| Compound | Symmetry | Case | observed | Method | Remark | Result |
|---|---|---|---|---|---|---|
| NaTaO2 | P63/mmc | - | - | SevenNet-0+D3(BJ) (machine-learned potential) | - | shear modulus (Hill average) 80.21 GPa; Young's modulus (Hill average) 208.5 GPa; elastic constant C11 294.5 GPa; elastic constant C12 177.1 GPa; elastic constant C13 93.89 GPa; elastic constant C33 263.9 GPa |
| GaAl3N3As | P3m1 | - | - | PET-MAD-S 1.6 (machine-learned potential) | - | volume 13.0 Å³ per atom |
| ScPS4 (scandium thiophosphate) | P-1, triclinic | -1.5% isotropic strain within the (001) plane | - | r2SCAN+D3(BJ) | - | theoretical band gap 2.05 eV |
| Mo2AlN | P6_3/mmc, hexagonal | - | - | r2SCAN+rVV10 | - | volume 12.6 Å³ per atom |
| TiTe2 (titanium(IV) telluride) | - | nanosheet | - | PBEsol | - | lowest optical phonon at the zone centre (negative if imaginary) 95.07 cm⁻¹ |
| C2H6N10O2 | P-1, triclinic | +2% isotropic strain within the (001) plane | unstrained C2H6N10O2 (P-1): volume = 8.77 Å³/atom (298 K, diffraction) | rVV10 | - | volume 9.1 Å³ per atom |
| Ta5Mn4Ir | P4/mmm | -1.2% uniaxial strain along [110] | - | PBEsol | - | volume 14.2 Å³ per atom |
| HfMo5 | Cmmm | - | - | SevenNet-l3i5 (machine-learned potential) | - | bulk modulus 231 GPa |
| CrSe (chromium monoselenide) | I-4m2, tetragonal | - | - | PBEsol+DMFT | - | largest lasting moment of a d shell in the paramagnet 3.973 μB; largest instantaneous moment of a d shell 4.095 μB |
| AmOCl | - | sheet | - | r²SCAN | doubtful | lowest optical phonon at the zone centre (negative if imaginary) 76.63 cm⁻¹ |
| Mg2GdCu | I4/mmm, tetragonal | - | - | r²SCAN | - | net magnetic moment 0.00 μB per atom |
| PbHgZnTe3 | I4mm, tetragonal | pressure: 1 GPa | - | OFR2 | - | density of states within about 0.2 eV of the Fermi level 0.496 states/eV per atom |